crystal & symmetry & case & functional & calculated bandgap energy [eV] & expt. \\
\hline
alpha-PbO2-type SnO$_2$ & Pbcn & +3.6% shear, axes [010] and [100] & HSE06 & 3.11 & SnO2 (Pbcn): band gap 3.74 eV (film, optical transmission) \\
CsKPtH2 & R3m & - & HSE06 & 3.17 & - \\